Calculated properties

| Formula | Space group | System | measured | Functional | Remark | Result |
|---|---|---|---|---|---|---|
| Au<sub>2</sub>BrCl | No. 109 | (001) in-plane biaxial strain of -1.2% | - | PBE | - | strain normal to the (001) plane 1.000 % |
| Ag3Cu3Sn2 | R3m | - | - | PBE | - | density of states within about 0.2 eV of the Fermi level 0.228 states/eV per atom |
| Ge<sub>6</sub>SSe<sub>3</sub>Te<sub>2</sub> | No. 12 | - | - | LDA | - | theoretical band gap 0.0 eV |
| zinc metastannate | No. 161 | (0001) in-plane biaxial strain of +2% | - | PBE | doubtful | static permittivity 20 |
| Br<sub>3</sub>CsCu<sub>2</sub> | No. 63 | uniaxial [010] strain of +0.5% | - | r²SCAN | - | hole mass (harmonic mean over directions) 2.079 m_e; energy relative to the unstrained cell -0.005 meV/atom; uniaxial stress, positive in tension 0.055 GPa |
| AlLa<sub>2</sub>O<sub>6</sub>Y | No. 38 | - | - | revPBE | - | energy of formation -3.2 eV/atom |
| Hg3Sb | Pmmm | at 8 GPa | - | SCAN | - | volume 22 Å³/atom |
| Pb4S3Se | C2/m | - | - | r²SCAN | - | lattice constant a 14.13 Å; lattice constant b 4.260 Å; lattice constant c 7.377 Å; density 7.624 g/cm³; mean distance to the nearest neighbour 2.999 Å; β of the conventional cell 100.0 ° |
| CrHf<sub>2</sub>N<sub>5</sub>Nb<sub>2</sub> | No. 139 | (001) in-plane biaxial strain of -1.2% | - | PBEsol | - | net moment 0.2 μB/atom |
| lanthanum tantalate | No. 115 | - | LaTaO4 (Cmc21): volume 13.61 Å³/atom (diffraction) | PBEsol | - | volume 12 Å³/atom |
| B<sub>2</sub>InSb<sub>3</sub> | No. 156 | pressurized to 1.5 GPa | - | r²SCAN | - | density of states within about 0.2 eV of the Fermi level 0.365 states/eV per atom |
| PtInAl | F-43m | - | - | PBEsol | - | lattice constant a 6.157 Å; density 9.589 g/cm³; mean distance to the nearest neighbour 2.666 Å; shortest distance from Pt to its first shell of neighbours 2.666 Å; longest distance from Pt to its first shell of neighbours 2.666 Å |
| Mg4HfSiO8 | C2/m | - | - | HSE06@PBE | - | theoretical band gap 5.0 eV |
| CaCl<sub>4</sub>Pb | No. 129 | - | - | GLLB-SC | - | theoretical smallest direct gap 5.800 eV |
| AlN<sub>2</sub>Sc | No. 166 | - | - | PW91 | - | theoretical smallest direct gap 1.557 eV |
| CaO<sub>6</sub>PbTi<sub>2</sub> | No. 99 | - | - | PBE | doubtful | mean electron mass 0.92 m_e |
| trimanganese carbide | No. 63 | pressurized to 6 GPa | Mn3C (Pnma) at ambient pressure: density 7.53 g/cm³ (X-ray) | PBE | doubtful | lattice constant a 2.605 Å; lattice constant b 8.261 Å; lattice constant c 6.649 Å; density 8.208 g/cm³; mean distance to the nearest neighbour 1.974 Å |
| gamma-gallium selenide | - | biaxially strained by +1.6% in the (0001) plane, cell otherwise fixed | - | PBE+D3(BJ) | - | mean distance to the nearest neighbour 2.479 Å; shortest distance from Se to its first shell of neighbours 2.501 Å; longest distance from Se to its first shell of neighbours 2.501 Å |
| γ′-Co<sub>3</sub>W | - | - | Co3W (P63/mmc): volume 11.69 Å³/atom (diffraction) | PBEsol | - | volume 11 Å³/atom |
| Li<sub>2</sub>O<sub>6</sub>WZr | No. 83 | - | - | MACE-MPA-0 (machine-learned potential) | - | shear modulus (Hill average) 72.05 GPa; Young's modulus (Hill average) 182.0 GPa; elastic constant C11 191.2 GPa; elastic constant C12 100.4 GPa; elastic constant C13 49.07 GPa; elastic constant C33 402.4 GPa |
| MnCoPdNi | Pmm2 | +0.75% biaxial strain in the (100) plane | - | MACE-MPA-0 (machine-learned potential) | - | volume 13 Å³/atom |
| FeLa<sub>2</sub>O<sub>6</sub>Ti | No. 148 | (0001) in-plane biaxial strain of -1% | - | PBE | - | density of states within about 0.2 eV of the Fermi level 0.334 states/eV per atom; spin polarisation near the Fermi level -100 %; largest spin moment on one atom 3.373 μB |
| AuNi<sub>2</sub>Sn | No. 187 | - | - | SevenNet-l3i5 (machine-learned potential) | - | shear modulus (Hill average) 22.71 GPa; Young's modulus (Hill average) 64.67 GPa; elastic constant C11 166.1 GPa; elastic constant C12 151.1 GPa; elastic constant C13 113.1 GPa; elastic constant C33 188.2 GPa |
| HfO<sub>9</sub>Sr<sub>3</sub>Ti<sub>2</sub> | No. 123 | - | - | PBE | - | mean electron mass 0.66 m_e |